[GW (G₀W₀@r2SCAN)] cubic PbHfO3 (Pm-3m): computed VBM–CBM gap = 3.01 eV; vs expt.: PbHfO3 (perovskite, Pbam): band gap = 3.4 eV (optical measurement)
[LAK] ordered Ga0.6Al0.4P0.8As0.2 (#160): computed VBM–CBM gap = 1.92 eV
[r2SCAN+D3(BJ)] ordered Sc2S2Te0.5Se0.5 (#12): computed VBM–CBM gap = 1.53 eV
[DFT-LDA] C6H10Cl4N4Sn (P-1), at 2 GPa: computed VBM–CBM gap = 1.44 eV